Computed values

Calculations on Ca₂SnPBr₃ (P4/mmm) (+1.5% uniaxial strain along [100]) with r2SCAN yield a lattice constant c of 5.856 Å, a density of 3.722 g/cm³, a mean distance to the nearest neighbour of 2.933 Å, a shortest distance from Br to its first shell of neighbours of 2.928 Å, a longest distance from Br to its first shell of neighbours of 3.015 Å and a mean transverse strain of -0.179 %.
With PBE, we obtain for CdMgSn₂O₆ (R3) (+2.4% biaxial strain in the (11-20) plane) a lattice constant c of 14.99 Å, a density of 6.039 g/cm³, a mean distance to the nearest neighbour of 2.097 Å, a shortest distance from O to its first shell of neighbours of 2.064 Å, a longest distance from O to its first shell of neighbours of 2.333 Å and a strain normal to the (11-20) plane of -1.785 %.
With PBEsol, we obtain for Mg₂SnSiAs₄ (I-4) (-2% biaxial strain in the (110) plane) a lattice constant c of 11.07 Å, a density of 4.133 g/cm³, a mean distance to the nearest neighbour of 2.438 Å, a shortest distance from Mg to its first shell of neighbours of 2.576 Å, a longest distance from Mg to its first shell of neighbours of 2.633 Å and a strain normal to the (110) plane of 1.895 %.
Calculations on Cu₂NiPbS₄ (I-4) (+1.6% uniaxial strain along [001]) with PBEsol (remark: doubtful) yield a lattice constant c of 10.57 Å.
With PBEsol, we obtain for B₂CS (R3m) (at 1.5 GPa) (remark: doubtful) a lattice constant c of 14.68 Å.
Calculations on β-tridymite SiO₂ (P6₃/mmc) (-1.6% biaxial strain in the (10-10) plane) with r2SCAN yield a lattice constant c of 8.405 Å, a density of 2.001 g/cm³, a mean distance to the nearest neighbour of 1.592 Å, a shortest distance from O to its first shell of neighbours of 1.589 Å, a longest distance from O to its first shell of neighbours of 1.601 Å and a strain normal to the (10-10) plane of 1.562 %. As measured, unstrained SiO2 (high tridymite (hexagonal), P63/mmc) has a = 5.04, c = 8.25 Å (high-temperature form). As measured, unstrained SiO2 (high tridymite, P63/mmc) has a density of 2.2 g/cm³ (given as specific gravity).
Calculations on ScNi5 (P6/mmm) (+2.4% biaxial strain in the (10-10) plane) with PBE yield a lattice constant c of 4.059 Å, a density of 7.052 g/cm³, a mean distance to the nearest neighbour of 2.439 Å, a shortest distance from Ni to its first shell of neighbours of 2.357 Å, a longest distance from Ni to its first shell of neighbours of 2.459 Å and a strain normal to the (10-10) plane of -1.790 %. In the lab, unstrained ScNi5 (P6/mmm) shows a = 4.69, c = 3.887 Å (diffraction).
Calculations on MnFe2Si (R-3m) (-1% biaxial strain in the (11-20) plane) with PBE (remark: doubtful) yield a lattice constant c of 9.600 Å, a density of 7.505 g/cm³, a mean distance to the nearest neighbour of 2.380 Å, a shortest distance from Fe to its first shell of neighbours of 2.378 Å, a longest distance from Fe to its first shell of neighbours of 2.818 Å and a strain normal to the (11-20) plane of 0.651 %.